Computed values

| Compound | Space group | Case | Functional | Remark | Calculated energy gap [eV] | lab value |
|---|---|---|---|---|---|---|
| TiAl2Si | I-4m2 | - | HSE | - | 0.00 | - |
| Ruddlesden-Popper Ba2ZrO4 | I4/mmm | - | SOGGA | - | 2.95 | - |
| NaAuZn2Sn | I4mm | - | HSE | - | 0.00 | - |
| LiCd2AlSe4 | I-42m | - | HSE | - | 2.63 | - |
| Rb2KIrCl6 | I4/m | - | rMS-RPBEl | - | 2.22 | - |
| CaCl2 | P42/mnm | - | B3PW91 | - | 7.26 | CaCl2 (Pnnm): band gap = 10.5 eV (single crystal, XPS and quantum yield) |
| SrLa2SnO6 | R-3 | -4.5% uniaxial strain parallel to [11-20] | GGA-PBEsol | - | 3.70 | - |
| Sr2HfS4 | Pbam | -1% uniaxial strain parallel to [010] | r²SCAN | - | 1.83 | - |
| As4Se3 | R-3m | under 3 GPa | r2SCAN+D3(BJ) | - | 0.00 | - |
| B7NP6 | I-4m2 | - | DFT-LDA | - | 0.46 | - |
| In2AlN3 | I-4m2 | under biaxial strain of -0.75% in the (001) plane | HSE | - | 1.55 | - |
| Rh2Cu3Al3 | P-62m | - | HSE | - | 0.00 | - |
| Ti5Al2 | C2/m | under 3 GPa | HISS | - | 0.00 | - |
| LiGaC | F-43m | in the unit cell of LiAlC | LC-ωPBE | - | 6.16 | - |
| CaPdAu | Imma | - | HSE | - | 0.00 | - |
| Sr4YSc7O16 | Pm | under 4 GPa | B1WC | - | 4.95 | - |
| KTl2TaO4 | Cm | - | DD-RSH-CAM | - | 4.74 | - |
| beta-cristobalite-type GeO2 | I-42d | +2.4% uniaxial strain along [001], other dimensions held | HSE | - | 5.80 | unstrained GeO2 (rutile, P42/mnm): band gap = 4.68 eV (10 K, optical absorption) |
| TiS3 | Cmcm | - | LDA (VWN) | doubtful: the gap is so narrow that the bands may be crossed or inverted | 0.05 | TiS3 (P21/m): optical gap = 1.0 eV (rounded literature value) |
| Y3SbTe2 | Immm | - | GGA-PBEsol | - | 0.00 | - |
| Si3GeC6 | Cm | - | HSE | - | 1.48 | - |
| PbNb2O6 | C2/m | (001)-plane biaxial strain: +3%, cell clamped out of plane | ωB97X | - | 8.91 | - |
| Ga2BAlN3Sb | Pm | - | PBEsol+D3(BJ) | - | 0.00 | - |
| r-BN | R3m | -2% uniaxial strain parallel to [11-20] | TASK | - | 5.58 | unstrained BN (3-layer polytype, R3m): optical gap = 5.95 eV (8 K, micro-photoluminescence) |